Compound  Space group  Case  Functional  Remark  Result  experiment
AgCu  P4/mmm, #123  -  MS2  -  cell volume per atom 14.0 Å^3/atom  -
AgCuIn  Cm, #8  +1% biaxial strain in the (001) plane  DFT-r2SCAN  -  electronic DOS in a window of about ±0.4 eV centered on the Fermi energy 0.226 states/eV per atom; strain energy 0.800 meV atom⁻¹; average in-plane stress (tensile positive) 0.677 GPa  -
Sc2Fe17C3  R-3m, #166  -  DFT-PBEsol  -  a-axis length 8.293 Å; lattice parameter c 12.28 Å; density ρ 7.324 g/cm^3; mean nearest-neighbour distance 2.015 Å; minimum distance from Fe to its nearest neighbors 1.818 Å; distance from Fe to its farthest first-shell neighbor 2.960 Å  -
Tl6NbAsSe8  P-43m  -  GLLB-SC  -  harmonic average of the effective mass of holes over crystal directions 1.198 m0  -
Mg6HgTe7  R3m, #160  -  PET-OMAD-S (machine-learned potential)  -  lowest zone-center optical phonon frequency (negative if imaginary) 12.62 cm-1  -
Sr2PbO4  Pbam  -  PBE0@PBE  -  calculated band gap 3.32 eV  band gap 1.75 eV (orthorhombic Pbam, powder, 300 K, UV-Vis diffuse reflectance)
GaN  P6_3/mmc, #194  started as P63/mmc  GFN1-xTB (tight binding)  -  cell volume per atom 12.8 Å^3/atom  GaN (P63mc): volume 11.52 Å³/atom (diffraction)
VWSi4  C2/m, #12  +3% uniaxial strain along [010]  LAK  -  electronic DOS in a window of about ±0.2 eV centered on the Fermi energy 0.296 states/eV per atom; strain energy 9.007 meV atom⁻¹; uniaxial normal stress (compression negative) 7.360 GPa  -
Ge2Sb2Te5  Cm  +3.6% biaxial strain in the (100) plane  DFT-r2SCAN  doubtful  distance from Te to its farthest first-shell neighbor 3.471 Å  -
tetragonal BaFe2As2  I4/mmm, #139  +3% uniaxial strain along [110]  DFT-PBE  doubtful  a-axis length 4.023 Å; lattice parameter c 12.37 Å; density ρ 6.621 g/cm^3; mean nearest-neighbour distance 2.542 Å; minimum distance from As to its nearest neighbors 2.329 Å; distance from As to its farthest first-shell neighbor 2.329 Å  unstrained BaFe2As2 (I4/mmm): a = 3.963, c = 13.022 Å (powder XRD)
Al2TeSe  R3m, #160  -  PBE+D3(BJ)  doubtful  m_e* 0.40 m0  -
SnGe4Si7  Cm, #8  -  DFT-r2SCAN  -  ΔH_f 0.05 eV atom⁻¹  -
RhPt  R-3m, #166  +1.2% shear strain between [1-100] and [11-20]  DFT-r2SCAN  -  electronic DOS in a window of about ±0.2 eV centered on the Fermi energy 1.641 states/eV per atom; average Fermi velocity 4.395 10⁵ m/s; strain energy 0.604 meV atom⁻¹; shear component of the stress tensor 1.149 GPa  -
cubic PbHfO3  -  -  DFT-PBEsol  -  Hill shear modulus 92.79 GPa; Hill Young's modulus E_H 237.8 GPa; elastic tensor component C11 357.7 GPa; elastic tensor component C12 93.17 GPa; elastic tensor component C44 72.96 GPa  -
RbAgCl2  P-3m1, #164  -  DFT-r2SCAN  -  calculated E_g^dir 3.192 eV  -
Na2Mn2AsSb  P4mm, #99  +2.4% uniaxial strain along [110]  PBE0  -  net spin moment 0.00 μ_B/atom  -